Computed values

When InB7N8 (Amm2) is calculated with rev-vdW-DF2, the ΔH_f is -0.83 eV per atom.
When SnGeSi8 (R3m) (-0.75% biaxial strain in the (0001) plane) is calculated with PBEsol, the strain energy is 1.447 meV per atom and the average of the two in-plane principal stresses (tension taken as positive) is -1.408 GPa.
When Ga2AlAs3 (I-4m2, No. 119) ((001) biaxial strain, ε = +1%) is calculated with r²SCAN, the strain energy is 1.732 meV per atom and the average of the two in-plane principal stresses (tension taken as positive) is 1.193 GPa.
We ran PBE+D3(BJ) on HfSnSe4 (C2/m) (+1.2% biaxial strain in the (100) plane) and found that its computed E_gap is 0.25 eV.
When HgIn5 (P-6m2) is calculated with LDA, the density of states within about 0.2 eV of the Fermi energy is 0.458 states/eV per atom.
We ran MACE-MPA-0 (machine-learned potential) on Hf2VRh (P4/mmm, No. 123) and found that its wavenumber of the lowest-lying optical phonon at the Brillouin zone centre (negative if imaginary) is 75.71 1/cm.
When WZ indium monophosphide (under uniaxial strain of +4.5% in the [0001] direction, other dimensions fixed) is calculated with GFN1-xTB (tight binding), the wavenumber of the lowest-lying optical phonon at the Brillouin zone centre (negative if imaginary) is 53.11 1/cm.
When sodium hexafluoroscandate (Fm-3m, No. 225) is calculated with SCAN (remark: doubtful), the hole effective mass m_h* harmonically averaged over directions is 3.572 m_e.
We ran MACE-MPA-0 (machine-learned potential) on Hf2ZrTiN4 (P2/m, No. 10) and found that its ΔH_f is -1.77 eV per atom.
When Ti6AlSiC4 (P-6m2, No. 187) (+1% uniaxial strain parallel to [1-100]) is calculated with PET-OMat-S (machine-learned potential), the volume per atom is 12.5 A^3/atom.
When Mg0.25Zn0.75O (alloy, wurtzite, P63mc) is measured, the band gap is 3.8 eV (film, 300 K, optical absorption). When MgZn3O4 (P3m1, No. 156) ((0001) biaxial strain, ε = +1.2%) is calculated with PBEsol, the computed minimum vertical band gap is 1.069 eV.
When Cu2MgHfO4 (P-3m1, No. 164) (in the Cu2CdHfO4 lattice) is calculated with PBE, the avg. NN distance r_NN is 1.935 Å and the average Mg-site bond length (6 nearest neighbors) is 2.241 Å.
When BaSrRu2O6 (Imm2) is calculated with SCAN, the net magnetic moment μ is 0.40 Bohr magnetons per atom.
When magnetite (Fe3O4) (Fd-3m) (-1.6% biaxial strain in the (001) plane) is calculated with PBEsol (remark: doubtful), the density of states within about 0.4 eV of the Fermi energy is 0.453 states/eV per atom.
When InGaPSb (Pmm2, No. 25) is calculated with PBE, the volume per atom is 28.1 A^3/atom.
When Ca3Ag3P2As (P-6) (-3% uniaxial strain along [1-100]) is calculated with PBEsol, the strain averaged over the two transverse directions is 0.799 %.